Calculated properties

WC gives Ag7Cd [Fm-3m] (remark: doubtful: it includes the strain energy of another functional's geometry) an energy of formation of -0.03 eV/atom.
vdW-DF-cx predicts that Cu<sub>6</sub>Pd<sub>2</sub>Sn<sub>3</sub>Sb [No. 25] (remark: doubtful: it includes the strain energy of another functional's geometry) has an energy of formation of 0.06 eV/atom.
TPSS gives C2H3AgClN [P21/m] (at 0.5 GPa) a hole mass (harmonic mean over directions) of 2.190 m_e.
PBEsol0 gives β-tungsten trioxide [No. 60] (+3.6% strain along the [001] axis, no transverse cell relaxation) a calculated smallest direct gap of 3.525 eV. When unstrained WO3 (P21/c) is measured, the smallest direct gap is 3.5 eV (direct optical gap, photoelectrochemical).
DFT (r2SCAN) predicts that SrNi<sub>3</sub>O<sub>4</sub> [No. 65] (in the SrCu<sub>3</sub>O<sub>4</sub> lattice) has a net moment of 0.25 μB/atom.
rev-vdW-DF2 gives VPdTe<sub>4</sub> [No. 8] a density of states within about 0.2 eV of the Fermi level of 0.647 states/eV per atom, a spin polarisation near the Fermi level of 29.09 % and a largest spin moment on one atom of 0.859 μB.
DFT (PBEsol) gives CdHg<sub>4</sub>S<sub>2</sub>Se<sub>3</sub> [No. 44] a calculated band gap of 0.00 eV.
DFT (PBEsol) gives NaBaSrO<sub>6</sub>At [No. 216] a mean electron mass of 0.42 m_e.
DFT (PBEsol) gives Y<sub>2</sub>Sn [No. 129] a bulk modulus of 62 GPa.
rev-vdW-DF2 gives SnSe (tin selenide) [No. 194] a density of 5.930 g/cm³, a mean distance to the nearest neighbour of 3.034 Å, a lattice constant a of 4.119 Å, a lattice constant c of 7.534 Å and a shortest distance from Sn to another atom of 3.034 Å. Experiment gives SnSe (Pnma) a density of 6.18 g/cm³ (theoretical (fully dense) density).
rVV10 gives CoIr<sub>2</sub>In<sub>3</sub> [No. 164] a density of states within about 0.2 eV of the Fermi level of 0.473 states/eV per atom, a spin polarisation near the Fermi level of 27.01 %, a largest spin moment on one atom of 1.046 μB, a magnetocrystalline anisotropy (positive for an easy axis) of 0.017 meV/atom, a magnetocrystalline anisotropy per volume (positive for an easy axis) of 0.156 MJ/m³ and an orbital moment of the most magnetic element of 0.033 μB.
DFT (LDA) gives HfZrTiSe6 [Cm] (on the lattice of HfZrTiS6) a calculated band gap of 0.00 eV.
vdW-DF2 predicts that Zr4Ni5Pt3Sn4 [P-43m] has a density of states within about 0.4 eV of the Fermi level of 0.642 states/eV per atom.
hybrid DFT (HSE06) predicts that La3HfN2 [I4/mmm] (remark: doubtful: it includes the strain energy of another functional's geometry) has an energy of formation of -0.97 eV/atom.
MACE-MPA-0 (machine-learned potential) predicts that Cd<sub>4</sub>SnS<sub>5</sub> [No. 166] has an energy of formation of -0.49 eV/atom.
DFT (PBEsol) gives Nb2Co2GeGa [Pmc21] (on the lattice of Nb2Co2GeSi) a density of states within about 0.4 eV of the Fermi level of 0.703 states/eV per atom.
DFT (PBEsol) gives ordered Sn<sub>0.125</sub>Si<sub>0.875</sub> [No. 121] (in the GeSi<sub>7</sub> lattice) (remark: without LO-TO splitting) a top optical phonon of 535 cm-1.
optPBE-vdW gives HfZr<sub>2</sub>S<sub>5</sub>Te [No. 1] ((001) in-plane biaxial strain of +1%) a calculated band gap of 0.83 eV.
PET-OMat-S (machine-learned potential) gives CoPtCuAl<sub>5</sub> [No. 99] a bulk modulus of 119 GPa.
HSEsol gives MgY<sub>2</sub>Ni<sub>9</sub> [No. 160] ((10-10) in-plane biaxial strain of +1.5%) a calculated band gap of 0.00 eV.
r2SCAN+D3(BJ) predicts that 4Hb-tantalum disulfide has a lattice constant a of 3.342 Å, a lattice constant c of 23.80 Å, a density of 7.070 g/cm³, a mean distance to the nearest neighbour of 2.465 Å, a shortest distance from S to its first shell of neighbours of 2.460 Å and a longest distance from S to its first shell of neighbours of 2.471 Å. Experimentally, TaS2 (P63/mmc) has a = 3.332, c = 23.62 Å (4Hb). Experimentally, TaS2 (hexagonal, P63/mmc) has a density of 6.86 g/cm³.
DFT (r2SCAN) gives Y2ScAlO6 [C2/m] a volume of 11.3 Å³/atom.
DFT (r2SCAN) predicts that rock-salt scandium nitride ((001) in-plane biaxial strain of +0.5%) has a lowest optical phonon at the zone centre (negative if imaginary) of 289.3 cm⁻¹.
WC gives Cr<sub>2</sub>Al [No. 164] (↑↑↓ spin order) a net moment of 0.00 μB/atom.
vdW-DF2 predicts that 2H-WS2 [P63/mmc] has a volume of 20.2 Å³/atom. As measured, it has a volume of 17.68 Å³/atom (diffraction).
rev-vdW-DF2 predicts that HfZrTaSe<sub>6</sub> [No. 156] has a density of states within about 0.2 eV of the Fermi level of 0.334 states/eV per atom.
DFT (r2SCAN) gives YZrTiNi<sub>9</sub> [No. 160] ((0001) in-plane biaxial strain of -2%) a strain normal to the (0001) plane of 1.555 %.
DFT (r2SCAN) gives MnPd<sub>5</sub> [No. 38] (+1.5% uniaxial deformation along [100]) a net moment of 0.00 μB/atom.
HSEsol predicts that MgZr<sub>2</sub>Pt<sub>4</sub>Zn [No. 160] (R3m configuration, 50% heteroatomic pairs) (remark: doubtful: it includes the strain energy of another functional's geometry) has an energy relative to the R-3m order with 100% unlike pairs of 60.38 meV/atom.
DFT (r2SCAN) gives Nb<sub>3</sub>SnC [No. 63] ((100) in-plane biaxial strain of +1%) a lattice constant a of 3.266 Å, a lattice constant b of 11.55 Å, a lattice constant c of 8.709 Å, a density of 8.274 g/cm³, a mean distance to the nearest neighbour of 2.335 Å and a shortest distance from Nb to its first shell of neighbours of 2.188 Å.
DFT (r2SCAN) gives NbNi<sub>4</sub>Co [No. 216] (remark: without LO-TO splitting) a top optical phonon of 440 cm-1.
DFT (PBEsol) predicts that CrAl3 [I4/mmm] (-2% uniaxial strain along [001]) (remark: not the ground state) has a density of states within about 0.2 eV of the Fermi level of 0.521 states/eV per atom, a spin polarisation near the Fermi level of 20.68 %, a largest spin moment on one atom of 2.056 μB, a magnetocrystalline anisotropy (positive for an easy axis) of 0.008 meV/atom, a magnetocrystalline anisotropy per volume (positive for an easy axis) of 0.088 MJ/m³ and an orbital moment of the most magnetic element of -0.006 μB.